Computed values

crystal & space group & system & experiment & theory & remark & result \\
\hline
InPO4 & #20 & - & InPO4 (Cmcm): volume 11.75 Å³/atom (diffraction) & N12 & doubtful: it relaxed to a cell whose proportions differ from the given one's by over 8% & atomic volume 18 A^3/atom \\
pyrite FeS2 & - & at 15 GPa & - & DSH & - & computed direct band gap 2.556 eV \\
Ag2MgSiTe4 & #82 & - & - & PET-MAD-S 1.6 (machine-learned potential) & - & isotropic shear modulus μ (Hill approximation) 14.36 GPa; Young's modulus (Voigt–Reuss–Hill average) 38.76 GPa; single-crystal elastic constant C11 56.49 GPa; single-crystal elastic constant C12 37.29 GPa; single-crystal elastic constant C13 37.13 GPa; single-crystal elastic constant C33 51.60 GPa \\
RhNb & #10 & - & RhNb (P4/mmm): volume 15.38 Å³/atom (diffraction) & PET-OMat-S (machine-learned potential) & - & atomic volume 16 A^3/atom \\
BaO2 & #71 & - & - & DD-r2SCANH & - & computed E_g 5.6 eV \\
AuRu & #164 & - & - & PET-OMAD-S (machine-learned potential) & - & lowest zone-centre optic mode frequency (negative when imaginary) 40.88 cm⁻¹ \\
VTlCs2Se4 & #121 & -1.5% uniaxial strain along [110] & - & r2SCAN & - & lowest zone-centre optic mode frequency (negative when imaginary) 30.26 cm⁻¹ \\
InGa2AlSb4 & Pmm2 & - & - & PET-MAD-S 1.6 (machine-learned potential) & - & enthalpy of formation -0.2 eV atom⁻¹ \\
BaSrZn2O2S2 & P3m1 & - & - & PBEsol & - & ε(0) 11 \\
HgRb4P2 & #166 & - & - & PBEsol & - & atomic volume 39 A^3/atom \\
PbBaS2 & #6 & - & - & HSE06 & - & computed direct band gap 1.817 eV \\
ordered Ga0.5Al0.5N & #129 & at 2 GPa & - & rVV10 & - & atomic volume 9 A^3/atom \\